{"compound": "tetragonal Na₂MnSnSe₄", "space_group": "I-4, no. 82", "system": "+1.2% uniaxial strain along [001]", "method": "DFT-r2SCAN", "calculated band-gap energy [eV]": 1.48}
{"compound": "monoclinic La₂Ti₂O₇", "space_group": "C2/m, no. 12", "experiment": "La2Ti2O7 (P21): optical gap 4.0 eV", "method": "TASK", "calculated band-gap energy [eV]": 5.01}
{"compound": "cubic HfNi₄Cd", "space_group": "F-43m, no. 216", "method": "DFT-PBEsol", "calculated band-gap energy [eV]": 0.00}
{"compound": "tetragonal HgI", "space_group": "I4/mmm, no. 139", "system": "at 1 GPa", "experiment": "HgI (I4/mmm): band gap 2.37 eV (at 300 K, by optical absorption, on a single crystal)", "method": "BEEF-vdW", "calculated band-gap energy [eV]": 1.29}
{"compound": "LiNiGa6", "space_group": "P4/mmm", "method": "DFT-HSE06", "calculated band-gap energy [eV]": 0.00}
{"compound": "W2MoSe6", "space_group": "P-6m2", "system": "-1.5% biaxial strain in the (0001) plane", "method": "DFT (LDA)", "calculated band-gap energy [eV]": 1.12}
{"compound": "tetragonal UAsTe", "space_group": "P4/nmm, no. 129", "experiment": "UAsTe (UGeTe type, I4/mmm): band gap 0 eV (metallic, no gap)", "method": "AM05", "calculated band-gap energy [eV]": 0.00}
{"compound": "tetragonal BeCu₂SiS₄", "space_group": "I-4, no. 82", "method": "DFT-HSE06", "calculated band-gap energy [eV]": 3.06}